Simulation summary

compound, space group, case, observed, functional, remark, result
barium strontium tin oxide (Ba2SrSnO), "Imma, No. 74", -, -, r2SCAN + SOC, "The undoped crystal's own electrons and holes change the coefficient by 10 μV/K or more up to 10¹⁹ per cm³ at 300 K, up to 10²⁰ at 600 K and up to 10²⁰ at 900 K, and the second set's often at heavier doping and lower temperature too. Those values, of which some even have their sign reversed, hang on the overlap, and on giving electrons and holes the same relaxation time. r2SCAN can close a real gap. HSE06 gives these bands no gap", "intrinsic σ/τ along the a axis at 300 K 1.5 ×10¹⁸ per Ω m s; intrinsic σ/τ along the a axis at 600 K 2.9 ×10¹⁸ per Ω m s; intrinsic σ/τ along the a axis at 900 K 4.8 ×10¹⁸ per Ω m s; σb/τ (undoped, 300 K) 3.4 ×10¹⁸ per Ω m s; σb/τ (undoped, 600 K) 8.4 ×10¹⁸ per Ω m s; σb/τ (undoped, 900 K) 13 ×10¹⁸ per Ω m s"
Y3Au3Sb4, I-43d, -, -, r2SCAN, signs depend on the cell's orientation, electro-optic coefficient r41 -1.69 pm/V
CuMnTeS, "R3m, No. 160", at 300 K, -, r2SCAN, -, force from third-order IFCs as % of that from second-order IFCs at classical thermal displacements 27; percent of heat-carrying phonon scattering due to four-phonon processes 25; percentage of κ_lat carried by phonon coherences 1
scandium copper silicide (ScCu2Si2), "I4/mmm, No. 139", -, -, r2SCAN, -, Tc with μ* = 0.10 0.00 K; Tc with μ* = 0.16 0.00 K
magnesium ruthenium oxide (MgRu2O6), "P-31m, No. 162", -, -, r2SCAN, -, highest phonon frequency ω_max 681 1/cm; maximum ωLO(Γ) 658 1/cm; first moment of the normalized phonon density of states 377 1/cm; Debye characteristic temperature from the first moment of the phonon spectrum 724 K; largest phonon DOS gap 24 1/cm; E_ZPE 70.2 meV/atom
intermetallic Ag4Zn5, "I4/mmm, No. 139", -, -, r2SCAN, -, energy below which phonons contribute half of the electrical resistivity at 77 K 9.5 meV
alpha-trisilicon tetranitride, -, XPS N 1s signal, -, HSE06, -, binding energy below the valence band edge 395.15 eV
strontium calcium molybdenum oxide (Sr2CaMoO6), "P2_1/c, No. 14", CB electrons, -, r2SCAN + SOC, -, maximum power factor divided by relaxation time at 300 K 15 ×10¹⁰ W/(m K² s); maximum power factor divided by relaxation time at 600 K 33 ×10¹⁰ W/(m K² s); maximum power factor divided by relaxation time at 900 K 42 ×10¹⁰ W/(m K² s)
AlSiSe3, "P-31m, No. 162", CB electrons, -, r2SCAN + SOC, -, thermopower S with 1e+18 carriers/cm³ at 600 K -392 uV/K; thermopower S with 1e+19 carriers/cm³ at 600 K -212 uV/K; thermopower S with 1e+20 carriers/cm³ at 600 K -139 uV/K; thermopower S with 1e+21 carriers/cm³ at 600 K -101 uV/K
AgTi3S6, P-31c, -, -, r2SCAN, -, energy below which phonons contribute half of the electrical resistivity at 77 K 13 meV
chromium niobium oxide (CrNb2O6), "C2/c, No. 15", -, -, r2SCAN+U, -, mean phonon frequency ⟨ω⟩ for Cr atoms 235 1/cm; mean phonon frequency ⟨ω⟩ for Nb atoms 248 1/cm; mean phonon frequency ⟨ω⟩ for O atoms 436 1/cm
InAsS4, "I-4, No. 82", -, -, r2SCAN and r2SCAN+rVV10, signs depend on the cell's orientation, electro-optic coefficient r41 6.66 pm/V; electro-optic coefficient r63 5.40 pm/V; electro-optic coefficient r51 4.16 pm/V; electro-optic coefficient r13 3.50 pm/V
zinc manganese aluminum sulfide (Zn2MnAl3S8), "R-3m, No. 166", -, -, r2SCAN, without LO-TO splitting, highest optical phonon frequency at Γ 429 1/cm
Mg4MnTe4S, I-4, -, -, HSE06, -, electronic part of the relative permittivity (εel) 5.01; refractive index n 2.24; refractive index anisotropy (Δn) 0.002; sub-gap reflectivity R 0.146; electronic polarisability 41.6 Å³ per formula unit
calcium titanate-type magnesium aluminium oxide, -, -, "MgAl2O4 (Fd-3m): cohesive energy = 6.101 eV per atom; MgAl2O4 (spinel, Fd-3m): density = 3.6 g/cm³ (296 K)", r2SCAN, -, hull distance 97 meV/atom; cohesive energy of the solid 6.05 eV/atom; theoretical density 3.96 g/cm^3
gamma-zirconium monohydride, "P4_2/mmc, No. 131", -, volume = 13.01 Å³/atom (diffraction), r2SCAN, -, volume 13.1 Å³ per atom